Calculated properties

At the PBE+D3(BJ) level, CdCl2 (R-3m) shows a unit-cell edge length a of 3.858 Å, a unit-cell edge length c of 17.46 Å, a crystal density of 4.057 g cm⁻³, a mean NN distance of 2.655 Å, a minimum first-shell distance around Cd of 2.655 Å and a largest Cd–ligand distance in the first coordination shell of 2.655 Å. When it is measured, a = 3.854, c = 17.46 Å (hexagonal) and the density is 4.05 g/cm³ (298 K).
At the PBE level, Na16TbNi12 (I-43m) shows a unit-cell edge length a of 10.36 Å.
According to PBEsol, BiCdSbSn (R3m) has a unit-cell edge length a of 4.692 Å, a unit-cell edge length c of 22.43 Å, a crystal density of 6.545 g cm⁻³, a mean NN distance of 2.817 Å, a minimum first-shell distance around Cd of 2.741 Å and a largest Cd–ligand distance in the first coordination shell of 3.010 Å.
According to PBE, ordered Ba0.5Sr0.5NbO3 (Fm-3m) has a unit-cell edge length a of 8.177 Å, a crystal density of 6.157 g cm⁻³, a mean NN distance of 2.214 Å, a minimum first-shell distance around Nb of 2.044 Å and a largest Nb–ligand distance in the first coordination shell of 2.044 Å.
At the PBE level, Cr3Si (Pm-3n) shows a unit-cell edge length a of 4.511 Å, a crystal density of 6.662 g cm⁻³ and a mean NN distance of 2.322 Å. In experiments on Cr3Si (Pm-3n), a = 4.558 Å (cubic) and the density is 6.52 g/cm³ (A15, pycnometric).
According to PBE, AuSn2Zn2 (Ccc2) (-0.75% uniaxial deformation along [010]) has a unit-cell edge length a of 6.098 Å, a cell length b of 11.81 Å, a unit-cell edge length c of 6.119 Å, a crystal density of 8.520 g cm⁻³, a mean NN distance of 2.738 Å and a minimum first-shell distance around Au of 2.703 Å.
According to r2SCAN, RbAu4In2 (I4/mcm) (-0.8% uniaxial strain along [001]) has a unit-cell edge length a of 9.026 Å, a unit-cell edge length c of 8.199 Å, a crystal density of 10.97 g cm⁻³, a mean NN distance of 2.837 Å, a minimum first-shell distance around In of 2.747 Å and a largest In–ligand distance in the first coordination shell of 2.989 Å. Measurements on unstrained RbAu4In2 (I4/mcm) find a = 8.835, c = 8.274 Å (293 K, diffraction).
At the PBE+U level, Ni2O8Sn3 (C2) shows a unit-cell edge length a of 9.051 Å, a cell length b of 6.372 Å, a unit-cell edge length c of 5.745 Å and a ∠(a, c) of the conventional cell of 101.6 deg.
According to PBEsol, GeN4SiSn (Cm) has a unit-cell edge length a of 10.20 Å, a cell length b of 5.939 Å, a unit-cell edge length c of 5.904 Å, a crystal density of 6.257 g cm⁻³, a mean NN distance of 1.903 Å and a ∠(a, c) of the conventional cell of 125.1 deg.
According to PBE, Ge4Mo3Si4V (Imm2) has a unit-cell edge length a of 4.611 Å, a cell length b of 9.224 Å, a unit-cell edge length c of 8.086 Å, a crystal density of 7.162 g cm⁻³, a mean NN distance of 2.624 Å and a minimum first-shell distance around Si of 2.610 Å.
At the PBEsol level, Ga2InAlP4 (P3m1) (P3m1 order with 20% unlike pairs) shows a unit-cell edge length a of 3.915 Å, a unit-cell edge length c of 12.93 Å, a crystal density of 3.921 g cm⁻³ and a mean NN distance of 2.381 Å.
At the PBEsol level, GaNi2Sb (Pmn2_1) (+1.2% uniaxial deformation along [001]) shows a unit-cell edge length a of 3.625 Å, a cell length b of 5.511 Å, a unit-cell edge length c of 5.936 Å, a crystal density of 8.650 g cm⁻³, a mean NN distance of 2.419 Å and a minimum first-shell distance around Ni of 2.383 Å.